First-principles data

PBE predicts that ordered Zr0.5Ti0.5Si [Pmc2_1, no. 26] (remark: doubtful: it includes the strain energy of another functional's geometry) has a formation energy of -0.8 eV per atom.
r2SCAN+rVV10 predicts that BN [P-6m2] has a formation energy of -1.5 eV per atom. In the lab, BN (phase not stated) shows a formation enthalpy of -254.4 kJ/mol (298 K).
PBE gives Al2Ga2In3ScO12 [R3, no. 146] a formation energy of -2.2 eV per atom.
PBEsol predicts that CSi3 [P3m1, no. 156] has a formation energy of 0.3 eV per atom.
PBE+D3(BJ) gives a 2D sheet of In2BiSbTe6 [Cm, no. 8] (1 layer) a formation energy of -0.1 eV per atom.
PW91 gives pyrochlore Hf2La2O7 a formation energy of -3.7 eV per atom.
LDA predicts that Ga2AgNaBr8 [Amm2, no. 38] (remark: doubtful: it includes the strain energy of another functional's geometry) has a formation energy of -1.1 eV per atom.
PBE+D3 predicts that SbSI [Pnma, no. 62] has a formation energy of -0.5 eV per atom. Experimentally, SbSI (phase not stated) has a formation enthalpy of -25.4 kcal/mol, or -0.367 eV/atom (vapour pressure measurement).
PBEsol predicts that Cd3SSe2 [Immm, no. 71] has a formation energy of -0.5 eV per atom.
MACE-MPA-0+D3(BJ) (machine-learned potential) gives PbSiO4 [Pmn21] a formation energy of -1.8 eV per atom.
PBE predicts that MoTiSr2BaO8 [R3m, no. 160] has a formation energy of -2.8 eV per atom.
PET-OMAD-S (machine-learned potential) gives B2 ScRu [Pm-3m] a formation energy of -0.5 eV per atom. Measurements on it find a formation enthalpy of -89 kJ/mol (powder, direct synthesis calorimetry).
PBEsol gives TiHfN [Cmmm, no. 65] a formation energy of -1.4 eV per atom.
vdW-DF-cx predicts that Si2CGe [R3m, no. 160] (remark: doubtful: it includes the strain energy of another functional's geometry) has a formation energy of 0.3 eV per atom.
LDA predicts that ordered WS1.5Se0.5 [Pm, no. 6] (remark: doubtful: it includes the strain energy of another functional's geometry) has a formation energy of -0.9 eV per atom.
PET-MAD-S 1.6 (machine-learned potential) gives a 2D sheet of Hf3S3Te2Se [P31m, no. 157] (1 layer) (remark: doubtful: it includes the strain energy of another functional's geometry) a formation energy of -1.5 eV per atom.